{"compound": "monoclinic Al5InN6(010) slab", "space_group": "C2/m, No. 12", "system": "8.9 Å film", "method": "PBE", "E_vac − E_CBM [eV]": 4.3}
{"compound": "rock-salt KCl(110) slab", "system": "13.3 Å film", "experiment": "KCl (Fm-3m): electron affinity = 0.6 eV (published photoelectric threshold minus luminescence-excitation gap)", "method": "BLYP", "E_vac − E_CBM [eV]": 1.2}
{"compound": "ilmenite CdTiO3(10-11) slab", "space_group": "R-3, No. 148", "system": "17.3 Å film", "method": "revPBE", "E_vac − E_CBM [eV]": 2.9}
{"compound": "monoclinic BiSbTe3", "space_group": "C2/m, No. 12", "system": "nanosheet, 1 layer", "method": "PBE+D3", "E_vac − E_CBM [eV]": 4.2}
{"compound": "rhombohedral Li6TeO6(10-11) slab", "space_group": "R-3, No. 148", "system": "5.0 Å film", "method": "PBE", "E_vac − E_CBM [eV]": 2.1}
{"compound": "rhombohedral InB2N3", "space_group": "R-3c, No. 167", "system": "nanosheet, 1 layer", "method": "rev-vdW-DF2", "E_vac − E_CBM [eV]": 2.4}
{"compound": "monoclinic HfMoN2O2(110) slab", "space_group": "C2/m, No. 12", "system": "7.5 Å film", "method": "r²SCAN", "E_vac − E_CBM [eV]": 4.8}
{"compound": "trigonal Cd2HgS2Se(11-20) slab", "space_group": "P3m1, No. 156", "system": "6.4 Å film", "method": "HSE06@PBE", "E_vac − E_CBM [eV]": 4.2}